- SiC [Imm2, no. 44]: r2SCAN meta-GGA (remark: without LO-TO splitting) highest-frequency Γ mode without LO–TO splitting 885 1/cm; vs measured: SiC (3-layer polytype, F-43m): highest zone-centre phonon 795 cm⁻¹ (Raman)
- BAl6N6As [R3m]: r2SCAN meta-GGA (remark: without LO-TO splitting) highest-frequency Γ mode without LO–TO splitting 1122 1/cm
- In2Ga2Sb3As [P3m1, no. 156], +3% biaxial strain in the (0001) plane: PET-MAD-S 1.6 (machine-learned potential) (remark: without LO-TO splitting) highest-frequency Γ mode without LO–TO splitting 216 1/cm
- ZnGeP2 [I-42d, no. 122], on the lattice of ZnGeAs2: DFT-LDA (remark: without LO-TO splitting) highest-frequency Γ mode without LO–TO splitting 330 1/cm; vs measured: unstrained ZnGeP2 (I-42d): highest zone-centre phonon 399 cm⁻¹ (optical phonon spectroscopy)
- Rh2PtCuAl4 [R-3m, no. 166]: DFT (PBEsol) (remark: without LO-TO splitting) highest-frequency Γ mode without LO–TO splitting 328 1/cm
- Li2MgSiSe4 [I-4, no. 82]: PET-MAD-S 1.6 (machine-learned potential) (remark: without LO-TO splitting) highest-frequency Γ mode without LO–TO splitting 416 1/cm
- TaSi4C4Sn [P3m1, no. 156]: PET-OMat-S (machine-learned potential) (remark: without LO-TO splitting) highest-frequency Γ mode without LO–TO splitting 879 1/cm
- Sn7C [Pm, no. 6], +5.4% shear strain between [001] and [010]: r2SCAN meta-GGA (remark: without LO-TO splitting) highest-frequency Γ mode without LO–TO splitting 523 1/cm
- AuSn2 [Pnnm, no. 58], +4.5% biaxial strain in the (010) plane: HSE06 hybrid DFT (remark: without LO-TO splitting) highest-frequency Γ mode without LO–TO splitting 153 1/cm
- W4TiN5 [P-6m2, no. 187]: DFT (PBEsol) (remark: without LO-TO splitting) highest-frequency Γ mode without LO–TO splitting 608 1/cm
- SrCuGa3 [I4mm]: DFT (PBEsol) (remark: without LO-TO splitting) highest-frequency Γ mode without LO–TO splitting 206 1/cm
- Nb5Pt [Cmmm, no. 65]: r2SCAN meta-GGA (remark: without LO-TO splitting) highest-frequency Γ mode without LO–TO splitting 241 1/cm
- CaB2GeO6 [R-3, no. 148]: DFT (PBEsol) (remark: without LO-TO splitting) highest-frequency Γ mode without LO–TO splitting 1230 1/cm
- B2NP [R3m, no. 160], +1.5% biaxial strain in the (0001) plane, other dimensions held: DFT (PBEsol) (remark: without LO-TO splitting) highest-frequency Γ mode without LO–TO splitting 1069 1/cm
- Na5AuO2Te [P4/mmm]: PET-OMAD-S (machine-learned potential) (remark: without LO-TO splitting) highest-frequency Γ mode without LO–TO splitting 606 1/cm
- TaNb3V4Al4 [Pmm2, no. 25], +0.5% biaxial strain in the (001) plane: PET-MAD-S 1.6 (machine-learned potential) (remark: without LO-TO splitting) highest-frequency Γ mode without LO–TO splitting 512 1/cm